r2SCAN run on LiCdAs [P4/nmm, tetragonal] finished: density = 5.13 g/cm³, energy above competing phases = 144 meV/atom, cohesive energy = 2.29 eV/atom
the RPA on the volume (on r2SCAN's orbitals) run on Au7Tl2 [R-3m, rhombohedral] finished: volume by the RPA = 20.75 Å³ per atom
r2SCAN run on Ni3AlO6 [P-3m1] finished: volume = 10 Å³/atom
r2SCAN run on bismuth scandate [R3c, rhombohedral] finished: magnetic moment = 0.0 μB/atom
r2SCAN run on NiAuSn [Pnma] finished: shear modulus = 38 GPa, Young's modulus = 104 GPa
r2SCAN+rVV10 with independent particles and HSE06's gap, at long wavelengths run on Ga2GeSe [I-42d, tetragonal], gap: HSE06, wavelength: 589, thickness: 500 finished: long-wave refractive index by independent particles = 3.35, long-wave birefringence by independent particles = 0.072
r2SCAN+rVV10 run on Na2Cu2Si4O11·2H2O [P-1] finished: volume = 11 Å³/atom [experiment: volume 10.85 Å³/atom (293 K, diffraction)]
derived from the RPA on formation and cohesion (on r2SCAN's orbitals) run on calcium oxide finished: formation energy per O atom by the RPA = -6.47 eV
r2SCAN run on ScFeGe2 [Pbam, orthorhombic] finished: shear modulus = 74 GPa, Young's modulus = 180 GPa
HSE06 run on Sr4FePtO8 [Cmmm, orthorhombic] finished: largest atomic moment = 3.31 μB, magnetisation = 0.00 T, lead of parallel spins over the best other order = -12 meV per magnetic atom
HSE06 run on MgTi2(PO4)3 [R-3c, rhombohedral] finished: calculated band gap = 0.5 eV
r2SCAN run on LiSi3P3 [Pmc2_1, orthorhombic], (0 1 0)-oriented surface finished: ionization potential = 5.1 eV